Simulation summary

[hybrid DFT (HSE06)] M-HoTaO₄: density ρ = 9.39 g/cm^3, energy relative to the most stable decomposition products = 6 meV atom⁻¹
[DFT-PBE] CsCrP₂S₇ (C2, No. 5): volume per atom = 27.5 Å3/atom; vs lab value: volume 24.93 Å³/atom (290 K, diffraction)
[DFT (r2SCAN)] Ca₄Mn (P3̄m1, No. 164): computed band gap = 0.00 eV
[PBE0] Sc2O2(SO4) (P-4): volume per atom = 11.5 Å3/atom
[DFT (r2SCAN)] KTaSe₂ (P6₃/mmc, No. 194): bulk modulus = 67 GPa
[DFT-PBE] ScAl₃O₃N₂ (R3m, No. 160): volume per atom = 10.6 Å3/atom
[hybrid DFT (HSE06)] GaVO4 (Imma): computed smallest valence-to-conduction band separation at the same k-point = 3.18 eV
[DFT (r2SCAN)] MoGaGe (Fdd2, No. 43): shear modulus = 104 GPa, Young's modulus of elasticity = 259 GPa
[DFT-PBE] Mn₃FeF₁₀ (P1̄, No. 2): magnetic moment = 0.64 Bohr magnetons per atom
[DFT-PBE] B33 TiNi (Cmcm): computed band gap = 0.00 eV; vs lab value: TiNi (austenite, Pm-3m): band gap 0 eV (metallic, no gap)
[DFT (r2SCAN)] ThB₆ (Pm3̄m, No. 221), no spin: bulk modulus = 204 GPa
[DFT (r2SCAN)] La₂Ni₉Sb (Cmmm, No. 65): density ρ = 8.65 g/cm^3, energy relative to the most stable decomposition products = 70 meV atom⁻¹, atomization energy per atom = 4.66 eV/atom, electronic density of states at the Fermi level N(E_F) = 0.65 per eV per atom
[PBE0] Ba2LaOsO6 (R-3): computed smallest valence-to-conduction band separation at the same k-point = 3.06 eV, density ρ = 7.41 g/cm^3
[r²SCAN+rVV10] Pb2Mn3Ge2O12 (R-3): E_form = -1.82 eV/atom
[DFT-PBE] CoCrO₃ (R32, No. 155): volume per atom = 9.2 Å3/atom
[DFT (r2SCAN)] Ba5IrGe2 (Fmmm): density ρ = 5.92 g/cm^3, energy relative to the most stable decomposition products = 6 meV atom⁻¹, atomization energy per atom = 3.63 eV/atom, electronic density of states at the Fermi level N(E_F) = 0.18 per eV per atom
[DFT-PBEsol] Li₄SnS₄ (P4₂/nmc, No. 137): computed smallest valence-to-conduction band separation at the same k-point = 2.64 eV; vs lab value: Li4SnS4 (orthorhombic, Pnma): band gap 3.54 eV
[DFT (r2SCAN)] Ba₆ZnN₃ (P6₃/m, No. 176): magnetic moment = 0.00 Bohr magnetons per atom
[r²SCAN+U] K4ScCr2F12 (Cm): E_form = -3.29 eV/atom
[DFT (r2SCAN)] Ba₂BiAcO₆ (Fm3̄m, No. 225): E_form = -2.50 eV/atom
[DFT-PBE] Rb₂ReN₃ (Cmcm, No. 63): E_form = -0.30 eV/atom
[hybrid DFT (HSE06)] RbF₂ (I4/mmm, No. 139): magnetic moment = 0.00 Bohr magnetons per atom
[r²SCAN+rVV10] Ruddlesden-Popper Ba₂ZrO₄: computed band gap = 3.61 eV
[DFT (r2SCAN)] B1 CsI: E_form = -1.77 eV/atom; vs lab value: CsI (CsCl type, Pm-3m): formation enthalpy -83.7 kcal/mol, or -1.81 eV/atom (298 K)
[DFT (r2SCAN)] Gd₃LuAs₄ (Pm3̄m, No. 221): E_form = -1.72 eV/atom
[hybrid DFT (HSE06)] La₃LuZn₃Ta₂O₁₄ (P321, No. 150): magnetic moment = 0.00 Bohr magnetons per atom
[r²SCAN+rVV10] BaAu2Te2 (Pnma): volume per atom = 28.8 Å3/atom
[DFT-PBEsol] Ti₃O (P6/mmm, No. 191): volume per atom = 13.2 Å3/atom; vs lab value: Ti3O (P-31c): volume 13.72 Å³/atom (diffraction)
[hybrid DFT (HSE06)] CsLuF₄ (P3̄m1, No. 164): computed smallest valence-to-conduction band separation at the same k-point = 8.96 eV
[r²SCAN+rVV10, fully quasi-harmonic] Ag₂Te (P2₁2₁2₁, No. 19): mean linear thermal expansion coefficient at room temperature within the full quasi-harmonic approximation (r2SCAN) = 21.4 ppm/°C
[r²SCAN+rVV10] Bi₂HgTe₃ (P3̄m1, No. 164): density ρ = 8.37 g/cm^3, energy relative to the most stable decomposition products = 32 meV atom⁻¹, atomization energy per atom = 2.42 eV/atom, electronic density of states at the Fermi level N(E_F) = 0.02 per eV per atom
[DFT (r2SCAN)] EuB₂O₂S₂ (C2/c, No. 15): volume per atom = 17.1 Å3/atom